Simulation summary

1. Ba2LaNbS6 (C2/m), +1.6% biaxial strain in the (001) plane: WC computed E_gap 0.6 eV
2. orthorhombic germanium monosulfide, +1% equibiaxial strain in (100): LDA computed E_gap 0.9 eV; vs experiment: unstrained GeS (Pnma): band gap = 1.6 eV
3. ordered Hf0.5Zr0.5O2 (No. 59), uniaxial [001] strain of +1.6%, laterally clamped: PBE computed E_gap 4.2 eV
4. BaHfTi2O7 (No. 74), at 16 GPa: HSE06 computed E_gap 4.2 eV
5. cesium hexachlorogermanate (No. 225), -2.25% equibiaxial strain in (001): PBE0@PBE computed E_gap 4.1 eV
6. GaAlSb2 (P3m1), +0.75% uniaxial strain along [11-20]: PBEsol computed E_gap 0.2 eV
7. Mg5Cd2O7 (No. 12), -2% equibiaxial strain in (001): PBEsol computed E_gap 1.7 eV
8. Mn2AlB2 MAB phase (Cmmm), +1% uniaxial strain along [100]: WC computed E_gap 0.0 eV; vs experiment: unstrained Mn2AlB2 (Cmmm): band gap = 0 eV (metallic, no gap)
9. HfTiW4 (F-43m): PBEsol computed E_gap 0.0 eV
10. Sn4S2SeTe (No. 119): PBE computed E_gap 0.0 eV
11. PbSrZr2O6 (No. 38), lattice fixed to that of BaSrZr2O6: HSE06@PBE computed E_gap 4.9 eV
12. ordered Sn0.5Si0.125Ge0.375 (No. 156), +1.5% equibiaxial strain in (0001): HSEsol (remark: doubtful: the step to a band edge, which was taken from another method's bands, may not hold here) computed E_gap 0.0 eV